K3HS2O8 (C2/c): calculated and measured properties

Density: calculated: r²SCAN 2.62 g/cm³ | experiment: 2.59 g/cm³ (monoclinic)
Volume: calculated: r²SCAN 14.06 Å³/atom | experiment: 13.83 Å³/atom (5 K, diffraction); 14.22 Å³/atom (294 K, diffraction); 14.27 Å³/atom (293 K, diffraction); 13.91 Å³/atom (100 K, diffraction)